Calculated properties

When Cs2NaCeCl6 (Fm-3m) is measured, the optical gap is 3.52 eV (nanostructure, UV-vis absorption).
Task: estimate the r2SCAN0 result for the Rb_Cs defect in elpasolite Cs₂NaCeCl₆ (1/8 substitution) (remark: doubtful).
Answer: computed maximum bandgap in the neighbourhood of the Fermi energy 5.987 eV

Q: What does r2SCAN+D3(BJ)+SOC give for the Sb_Se defect (site 6 of 6) in HfTiSSe₃ (P3m1, #156) (1/18 substitution)?
A: The DOS within ~0.4 eV of E_F is 0.337 states/eV per atom.

Q: What does vdW-DF3-opt1 give for the (100) surface plane of La₃Si₂C₂ (I4/mmm, #139) (d_slab = 5.7 Å)?
A: The DOS within ~0.2 eV of E_F is 0.813 states/eV per atom.

Q: What does r²SCAN give for the V_Ni⁰ defect (next to 4 Fe, 4 Ni and 4 Pt) in Fe₃Pt₂Ni₃ (Pmmm, #47) (periodic cell with 32 atoms)?
A: The DOS within ~0.4 eV of E_F is 0.595 states/eV per atom, the spin polarization near E_F is -51.88 % and the largest on-site spin moment is 3.324 μ_B.

Q: What does r2SCAN+D3(BJ)-ATM give for the Te_S⁰ defect (site 1 of 5) in Hf₃ZrS₅Te₃ (P3m1, #156) (periodic cell with 48 atoms)?
A: The DOS within ~0.4 eV of E_F is 0.199 states/eV per atom.

Q: What does r2SCAN+SOC give for the Sb_S defect (next to 3 Cu and 1 Ge) in copper germanium sulfide (Cu₂GeS₃) (Imm2, #44) (1/15 substitution)?
A: The DOS within ~0.4 eV of E_F is 0.202 states/eV per atom.

Task: estimate the r²SCAN result for the V_O⁰ defect in AgCuO₂ (P6₃/mmc, #194) (periodic cell with 32 atoms).
Answer: DOS within ~0.4 eV of E_F 0.224 states/eV per atom, spin polarization near E_F -24.31 %, total spin moment per cell 13.97 μ_B and largest on-site spin moment 0.979 μ_B

Task: estimate the r²SCAN result for Ta₃Ag (Pm3̄n, #223).
Answer: cell volume per atom 17.7 A^3/atom

Q: What does vdW-DF-cx give for a (101̄0)-oriented film of ScPtSn (around 8 angstroms thick, outermost platinum swapped out for palladium)?
A: The work function is 4.65 eV.

Q: What does LDA give for the (010) surface of Ti2NbMo3 (Amm2) (4.4 Å film)?
A: The work function is 4.09 eV.

Q: What does N12-SX give for the (110) surface of NiTaO4 (I41md) (4.6 Å film)?
A: The magnetic moment is 0.17 Bohr magnetons per atom.

Task: estimate the PET-OMAD-S (machine-learned potential) result for the (101) surface plane of HfV₂Ga₄ (I4/mmm, #139) (d_slab = 8.0 Å).
Answer: E_surf 1.53 J/m2

Task: estimate the r²SCAN result for Mo substituting for Sn in pyrite-type SnO2 (Pa-3) (6.25% Mo).
Answer: lattice constant a 5.098 angstrom, mean distance between the dopant and its 6 nearest neighbours 2.045 angstrom and volumetric strain based on volume per atom -0.182 %

Task: estimate the HSE06 result for the (110) surface of CsK4H5 (C2/m) (11.5 Å film).
Answer: computed band gap 3.05 eV

Task: estimate the optB88-vdW result for the (100) surface plane of BaAu (Pnma, #62) (d_slab = 4.1 Å) (remark: doubtful).
Answer: DOS within ~0.2 eV of E_F 1.388 states/eV per atom

Task: estimate the HSE06 result for the V_Pb⁰ defect (site 1 of 4) in Pb₇SeTe₆ (P1̄, #2) (28-atom cell, chemical potentials of the pure elements) (remark: doubtful: it includes the strain energy of another functional's geometry).
Answer: E_f 2.52 eV